Computed values

1. ordered Mg<sub>0.5</sub>Cd<sub>0.5</sub>Ga<sub>2</sub>O<sub>4</sub> (F-43m, cubic): DFT-PBEsol theoretical energy band gap 2.3 eV
2. ordered W<sub>0.75</sub>Mo<sub>0.25</sub>S<sub>2</sub> (Cm, monoclinic), 2D sheet, 2 layers: DFT-HSE06 theoretical energy band gap 1.9 eV [experimental value: W0.75Mo0.25S2 (alloy, P63/mmc): band gap 2.27 eV (1 layer, 300 K, scanning tunnelling spectroscopy)]
3. antiperovskite Ca3PbO (Pm-3m): MS2 (remark: doubtful: so small a gap may close between the k-points) theoretical energy band gap 0.1 eV
4. ordered HfGe<sub>0.5</sub>Si<sub>0.5</sub>O<sub>4</sub> (Imm2, orthorhombic): DFT-HSE06 theoretical energy band gap 4.2 eV
5. ordered Cd<sub>0.5</sub>Zn<sub>0.5</sub>Te (R3m, rhombohedral): PBE+D3(BJ) theoretical energy band gap 0.9 eV
6. yttrium scandium aluminum nitride YSc<sub>2</sub>Al<sub>3</sub>N<sub>6</sub> (Cm, monoclinic): DFT-HSE06 theoretical energy band gap 2.1 eV
7. ordered Hg<sub>0.25</sub>Zn<sub>0.75</sub>Te<sub>0.5</sub>Se<sub>0.5</sub> (Cm, monoclinic): DFT (LDA) (remark: doubtful: the gap is so narrow that the bands may be crossed or inverted) theoretical energy band gap 0.1 eV
8. Ta2NbSi6, (001) film, about 13 Å thick ({0001} on the underlying hexagonal axes), with Mo for the outermost Ta: WC theoretical energy band gap 0.0 eV
9. ordered WS<sub>0.5</sub>Se<sub>1.5</sub> (P2/m, monoclinic): HSE06@PBE theoretical energy band gap 1.2 eV
10. YLuAsBi (R3m, rhombohedral): DFT-PBEsol theoretical energy band gap 0.0 eV
11. (10-10)-oriented 4H-SiC surface, 10.7 Å film, hydrogen-capped: HSE06@PBE theoretical energy band gap 3.6 eV [experimental value: bulk SiC (4H, P63mc): band gap 3.3 eV (indirect)]
12. rubidium palladium carbide Rb<sub>2</sub>PdC<sub>2</sub> (P-3m1, trigonal), (11-20) surface, 8.0 Å film: HSE06@PBE theoretical energy band gap 1.8 eV [experimental value: Rb2PdC2 (P-3m1): optical gap 2.77 eV (at the absorption edge's inflection point, at an unstated temperature, by diffuse reflectance, on a powder)]
13. BaHCl, (100) film, about 9 Å thick, with Pb for the outermost Ba: RPBE theoretical energy band gap 2.4 eV
14. (100)-oriented PtNiGeSi surface (P2<sub>1</sub>, monoclinic), 4.9 Å film: AM05 theoretical energy band gap 0.0 eV
15. Mg4SiGe (P4/mmm): DFT (LDA) theoretical energy band gap 0.0 eV
16. scandium vanadium germanide ScVGe<sub>4</sub> (F222, orthorhombic), (110) surface, 6.5 Å film: DFT-PBEsol theoretical energy band gap 0.0 eV
17. InGa2AsSb2 (P3m1), (11-20) surface, 8.8 Å film: r2SCAN+D4 theoretical energy band gap 1.0 eV
18. rutile ZnF2 (P42/mnm), (110) surface, 10.2 Å film: DFT-r2SCAN theoretical energy band gap 3.7 eV [experimental value: bulk ZnF2 (P42/mnm): band gap 7.0 eV]
19. hcp La (P63/mmc), (0001) surface, 18.2 Å film: DFT-PBE theoretical energy band gap 0.0 eV [experimental value: bulk La (Fm-3m): band gap 0 eV (a metal, no gap)]
20. Ti3CN2 (Immm), (010) surface, 6.3 Å film: optB88-vdW theoretical energy band gap 0.0 eV
21. Pb2HfSnO6 (Pmm2): AM05 theoretical energy band gap 2.2 eV
22. (010)-oriented ordered Sc<sub>0.75</sub>In<sub>0.25</sub>N surface (C2/m, monoclinic), 8.1 Å film: DFT-PBE theoretical energy band gap 0.4 eV
23. silver thallium telluride AgTlTe (Pnma, orthorhombic), (010) surface, 7.4 Å film: HSE06@PBE theoretical energy band gap 1.5 eV
24. Sn2SiGeO8 (Pmmm): mBJ theoretical energy band gap 2.9 eV